We ran HSE06 on monoclinic Cd5ZnS2Te4 (space group Cm) (biaxially strained by +1.5% in the (001) plane) and found that its length of lattice vector a is 23.23 Å, its b-axis lattice constant is 4.498 Å, its c is 7.640 Å, its mass density is 5.324 g/cm3, its mean NN distance is 2.634 Å and its shortest center-to-vertex distance in the Zn coordination polyhedron is 2.374 Å.
We ran HSE06 on tetragonal Cs2CrClBr5 (space group I4mm) (ε_biax = +2.4% in the (001) plane, all other strains zero) and found that its computed E_g is 0.0 eV.
When cubic MnAu2Sn (space group Fm-3m) (-0.75% uniaxial deformation along [111]) is calculated with PBEsol, the N(E) within ~0.2 eV of E_F is 0.316 states/eV per atom, the ⟨v_F⟩ is 7.773 10⁵ m/s, the spin polarisation near the Fermi level is -36.45 %, the maximum local spin moment is 3.895 Bohr magnetons, the magnetocrystalline anisotropy K per atom (K > 0 for an easy axis) is -0.022 meV/atom and the MCA energy density (+ easy axis, − easy plane) is -0.198 MJ/m³.
When cubic Na3P (space group Pm-3m) is calculated with MACE-MPA-0 (machine-learned potential), the average volume per atom is 41 Å³/atom. Experiment gives Na3P (P63/mmc) a volume of 23.32 Å³/atom (165 K, diffraction).
When tetragonal As2O2Se (space group I4/mmm) is calculated with HSE06 (remark: doubtful: it includes the strain energy of another functional's geometry), the ΔH_f is -0.4 eV atom⁻¹.
We ran PBEsol+SOC on tetragonal Ir8Ag (space group I4/mmm) and found that its N(E) within ~0.2 eV of E_F is 1.082 states/eV per atom.
When monoclinic Ag2SiTe3 (space group Cm) (shear strain of +6.75% between the [100] and [010] directions) is calculated with MVS, the N(E) within ~0.4 eV of E_F is 0.312 states/eV per atom.
When monoclinic HfGe3O8 (space group P2) is calculated with PBEsol0, the computed E_g is 5.4 eV.
We ran LDA on monoclinic AlB2N3 (space group Cm) (under an applied pressure of 4.5 GPa) and found that its average electron effective mass is 0.82 mₑ.
When tetragonal Mn2Ir4InAl (space group P4/mmm) is calculated with rVV10, the elastic stiffness constant C13 is 186.7 GPa, the elastic stiffness constant C33 is 234.5 GPa, the elastic stiffness constant C44 is 124.6 GPa, the maximum local spin moment is 3.757 Bohr magnetons, the orbital magnetic moment μ_L of the most magnetic species is 0.119 Bohr magnetons and the Poisson's ratio from the Hill-averaged bulk and shear moduli is 0.339.
We ran PBEsol on monoclinic BaSb3 (space group P21/c) and found that its wavenumber of the lowest-lying optical phonon at the Brillouin zone centre (negative if imaginary) is 19.33 cm⁻¹, its onset of the high-absorption region (α ≥ 10/μm) is 0.719 eV, its reflectivity at 589 nm is 49.82 %, its n at 589 nm is 3.602, its extinction coefficient at 589 nm is 2.745 and its n at 193 nm is 0.800.
We ran HSE06+D3 on C4Cl3CoO4Ge (space group R3) (on the lattice of C4Cl3CoO4Sn) and found that its computed E_g is 4.7 eV.
We ran GFN1-xTB (tight binding) on tetragonal Ag5FCl4 (space group I4/mmm) and found that its average electron effective mass is 1.02 mₑ.
We ran PBEsol on tetragonal Fe3Co3Ni (space group I4mm) and found that its N(E) within ~0.2 eV of E_F is 0.971 states/eV per atom, its spin polarisation near the Fermi level is -44.45 %, its G_VRH is 78.84 GPa, its VRH Young's modulus is 210.9 GPa, its elastic stiffness constant C11 is 393.5 GPa and its elastic stiffness constant C12 is 88.63 GPa.
We ran WC+SOC on rocksalt CdO (-4.5% strain along the [001] axis, no transverse cell relaxation) and found that its N(E) within ~0.2 eV of E_F is 0.138 states/eV per atom.
We ran SevenNet-l3i5 (machine-learned potential) on orthorhombic ThOF2 (space group Pmmn) and found that its ΔH_f is -3.9 eV atom⁻¹. In the lab, ThOF2 (phase not stated) shows a formation enthalpy of -1663.8 kJ/mol (298 K).